ordered Si0.5Ge0.4Sn0.1 (space group R3m, no. 160), P = 4 GPa
functional: DFT-r2SCAN
volume: 21 Å³/atom

ordered MoS0.5Se1.5 (space group P3m1, no. 156)
functional: PBE+D3(BJ)
volume: 19 Å³/atom

A15 Cr3Pt (space group Pm-3n, no. 223), optimized from Pm-3n
functional: revTPSS
volume: 12 Å³/atom
experimental value: volume = 13.08 Å³/atom (diffraction)

ordered W0.8Mo0.2N (space group P-6m2, no. 187), [0001] axis strained uniaxially by +1%
functional: DFT-PBEsol
volume: 10 Å³/atom

Hf2MoN3 (space group P-3m1, no. 164), -1.2% (0001) biaxial strain
functional: PET-OMAD-S (machine-learned potential)
volume: 11 Å³/atom

WMo3Te8 (space group Pm), +1.5% biaxial strain in the (001) plane
functional: PBE+D3(BJ)
volume: 25 Å³/atom

ordered Pt2Ge0.5Si0.5 (space group P-6, no. 174)
functional: DFT-PBEsol
volume: 15 Å³/atom

CsCl-type cesium iodide (space group Pm-3m, no. 221), P = 1.5 GPa
functional: DFT (LDA)
volume: 40 Å³/atom
experimental value: CsI (Pm-3m) at ambient pressure: volume = 47.62 Å³/atom (diffraction)

2H-tungsten telluride
functional: r²SCAN+rVV10
volume: 26 Å³/atom

FeCo2 (space group I4/mmm)
functional: PET-OMat-S (machine-learned potential)
volume: 11 Å³/atom

Cd2HgTe3 (space group C222, no. 21), +2% (001) biaxial strain
functional: DFT-PBE
volume: 37 Å³/atom

Hf3WO8 (space group Pmmm, no. 47), +3% (001) biaxial strain
functional: DFT-PBEsol
volume: 11 Å³/atom